{"formula": "MgTa2O6", "sg": "C2/m", "xc": "DFT-HSE06", "computed electronic band gap [eV]": 6.17, "experimental value": "MgTa2O6 (P42/mnm): band gap = 4.28 eV (absorption edge in optical transmission)"}
{"formula": "pyrite-type CdS2", "sg": "Pa-3", "xc": "G0W0 with spin-orbit coupling", "computed electronic band gap [eV]": 2.43}
{"formula": "manganese cobalt iridium boride Mn₂Co₁₂Ir₁₂B", "sg": "P3", "xc": "DFT-r2SCAN", "computed electronic band gap [eV]": 0.00}
{"formula": "NdZnPO", "sg": "P4/nmm", "xc": "DFT-HSE06", "remark": "4f levels left out", "computed electronic band gap [eV]": 1.71}
{"formula": "mercury zinc oxide HgZn₃O₄", "sg": "Pmn2₁", "xc": "DFT-HSE06", "computed electronic band gap [eV]": 1.23}
{"formula": "LaInS2", "sg": "P63/mmc", "xc": "DFT-HSE06", "computed electronic band gap [eV]": 1.95}
{"formula": "zinc chromium uranium nitride Zn₂₄Cr₇UN₃₂", "sg": "Cm", "xc": "DFT-HSE06", "computed electronic band gap [eV]": 2.09}
{"formula": "strontium beryllium indium iodide Sr₃BeIn₈I₃₂", "sg": "Cm", "xc": "optB86b-vdW", "computed electronic band gap [eV]": 1.20}